First-principles data

We ran DFT-PBE on rock-salt NbC (remark: without LO-TO splitting) and found that its highest optical phonon frequency at Γ is 522 cm^-1. Experimentally, it has a zone-centre TO phonon of 17 THz (zone-centre optical mode, TO and LO not distinguished).

When Al2GaScO6 (space group P-3m1) is calculated with MACE-MPA-0 (machine-learned potential) (remark: without LO-TO splitting), the highest optical phonon frequency at Γ is 719 cm^-1.

We ran DFT-PBEsol on TaScO4 (space group Pc) (at p = 3 GPa) (remark: without LO-TO splitting) and found that its highest optical phonon frequency at Γ is 799 cm^-1.

When AlInNSb (space group R3m) is calculated with SevenNet-0 (machine-learned potential) (remark: without LO-TO splitting), the highest optical phonon frequency at Γ is 583 cm^-1.

When NbRb2Cl6 (space group Fm-3m) is calculated with DFT-PBEsol (remark: without LO-TO splitting), the highest optical phonon frequency at Γ is 333 cm^-1.

We ran DFT-PBEsol on Co2CuS4 (space group Fd-3m) (at p = 2.5 GPa) (remark: without LO-TO splitting) and found that its highest optical phonon frequency at Γ is 426 cm^-1.

When MgGeN2 (space group R3m) is calculated with DFT-PBE (remark: without LO-TO splitting), the highest optical phonon frequency at Γ is 794 cm^-1.

When ZnCaO2 (space group P-4m2) ((001)-plane biaxial strain: -0.75%) is calculated with DFT-PBEsol (remark: without LO-TO splitting), the highest optical phonon frequency at Γ is 477 cm^-1.

We ran GFN1-xTB (tight binding) on zinc-blende InAs ((110)-plane biaxial strain: +2.25%) (remark: without LO-TO splitting) and found that its highest optical phonon frequency at Γ is 220 cm^-1. In experiments on unstrained InAs (zincblende, F-43m), the highest zone-centre phonon is 217.4 cm⁻¹ (300 K, polarized micro-Raman).

We ran EAM (force field) on ZrGa2-type Al2Ti ((001)-plane biaxial strain: -3.6%) (remark: without LO-TO splitting) and found that its highest optical phonon frequency at Γ is 407 cm^-1.

We ran DFT-PBEsol on rock-salt GaAs (remark: without LO-TO splitting) and found that its highest optical phonon frequency at Γ is 132 cm^-1. Experimentally, GaAs (F-43m) has a highest zone-centre phonon of 269 cm⁻¹ (far-infrared ellipsometry).

We ran DFT-PBEsol on Zn2CdS2Se (space group Imm2) (in the MgZn2S2Se lattice) (remark: without LO-TO splitting) and found that its highest optical phonon frequency at Γ is 329 cm^-1.